First-principles data

Crystal & Space group & System & Functional & Remark & Result & experiment \\
\hline
TiNi₂Ge & No. 194 & - & DFT (r2SCAN) & - & ρ 7.65 g/cm^3; formation energy with respect to competing phases 44 meV per atom; energy of cohesion 5.01 eV/atom; density of states at the Fermi level 0.80 per eV per atom & - \\
MgRb₂O₂ & No. 72 & (010)-oriented surface & r2SCAN+rVV10 & - & E_surf 0.5 J m-2 & - \\
MoHgSe₂ & No. 187 & - & r2SCAN+rVV10 & - & magnetic moment per atom 0.0 μ_B/atom & - \\
Sc7W3O20 & P21212 & - & r2SCAN+U & - & formation energy with respect to competing phases 37 meV per atom & - \\
BeAgNaSiS₄ & No. 7 & - & DFT (r2SCAN) & - & modulus of elasticity in shear 22 GPa; elastic modulus (E) 58 GPa & - \\
HfGe₂ & No. 63 & - & DFT (r2SCAN) & - & atomic volume 18 Å³ per atom & volume = 18.03 Å³/atom (diffraction) \\
AgCsTe & No. 63 & (100)-oriented surface & r2SCAN+rVV10 & - & valence band maximum below the vacuum level 4.4 eV & - \\
ZnMgBaSe₃ & No. 63 & - & hybrid DFT (HSE06) & - & calculated smallest direct band-gap energy E_g,dir 2.96 eV & - \\
CdS & No. 44 & - & r2SCAN+rVV10, with faces that a learned potential relaxed and DFT didn't & - & formation energy of a 5 nm nanoparticle from MLIP-relaxed slabs (no DFT relaxation) -0.581 eV/atom & - \\
Zr₂LiO₃ & No. 193 & (112̄0)-oriented surface & DFT (r2SCAN) & - & E_surf 1.6 J m-2 & - \\
SrCaNi4 & F-43m & - & DFT (r2SCAN) & the magnetic order is undecided & magnetic moment per atom 0.1 μ_B/atom & - \\
YV7O19 & P63mc & - & DFT (r2SCAN) & - & r2SCAN high-frequency relative permittivity 3.07 & - \\
LaCaAsTe & No. 123 & face: (0 0 1) & r2SCAN+rVV10 & - & {001} Wulff area fraction 36 % & - \\
La₂NSeF & No. 11 & - & DFT (r2SCAN) & - & bulk elastic modulus 66 GPa & - \\
orthorhombic NiSi & No. 62 & - & DFT (r2SCAN) & - & rms Fermi velocity 7.44 10⁵ m/s; plasma frequency along the a axis 5.71 eV; ω_p,b 5.49 eV; ω_p,c 5.06 eV & - \\
Ta2GeB3 & Cmcm & (010) surface & DFT (r2SCAN) & - & r2SCAN E_ads(H₂O, molecular) -0.13 eV & - \\